DFT results

## tetragonal Ru2TaTi (110) surface in P4/mmm, 6.5 Å thin film
PBEsol results
surface energy: 2.6 J/m²

## orthorhombic PbSSnTe in Pmmn
PBEsol results
formation energy: -0.4 eV per atom

## monoclinic Ge2Si2TiV (100) surface in C2, 8.3 Å thin film
PBEsol results
mean distance to the nearest neighbour: 2.497 Å
distance between the film's outermost nuclei: 6.591 Å
shortest distance between two atoms: 2.436 Å

## Mn2AlSb in P21, (001) surface, 9.9 Å film
revPBE results
remark: doubtful: it includes the strain energy of another functional's geometry
surface energy: 0.7 J/m²

## monoclinic MoS4Te4W3 in Pm, point defect As_S (site 2 of 4), 1 out of 8
PET-OMat-S (machine-learned potential) results
remark: doubtful: it includes the strain energy of another functional's geometry
substitution energy: 1.6 eV

## InGaAlAs3 in Imm2, (100) surface, 4.1 Å film
HSE06@PBE results
calculated band gap: 2.1 eV

## trigonal GeSe2 in P-3m1, sheet, 4-layer slab
r2SCAN+D3(BJ) results
ionization potential: 5.9 eV

## Cr3S4-type Fe3Se4
PBE results
lattice constant a: 12.31 Å
lattice constant b: 3.420 Å
lattice constant c: 6.091 Å
density: 7.010 g/cm³
mean distance to the nearest neighbour: 2.392 Å
β of the conventional cell: 116.7 °
observed: b = 3.53 Å (diffraction, on the paper's own axes), density 6.52 g/cm³ (monoclinic, pseudo NiAs type, powder, 293 K, X-ray density from cell, neutron diffraction)

## rhombohedral Hf2N5NbTi2 in R3m, point defect V_Ti^0 (site 2 of 2), pure-element reservoirs, 40-atom supercell
PBEsol results
formation energy: 3.1 eV

## rhombohedral Al2GaO6Sc in R3, point defect V_Sc^0, pure-element reservoirs, 40-atom supercell
SevenNet-l3i5 (machine-learned potential) results
formation energy: 11.9 eV

## monoclinic As4Fe3Li4MnO16 in Pm
CHGNet 0.3.0 (machine-learned potential) results
remark: not the ground state
volume: 12 Å³ per atom

## orthorhombic Ge2Pb2SSeTe2 in Pmm2
optB88-vdW results
remark: doubtful: it includes the strain energy of another functional's geometry
energy of mixing from Pb4SSeTe2 and Ge4SSeTe2 in the Pmm2 structure: 36.38 meV/atom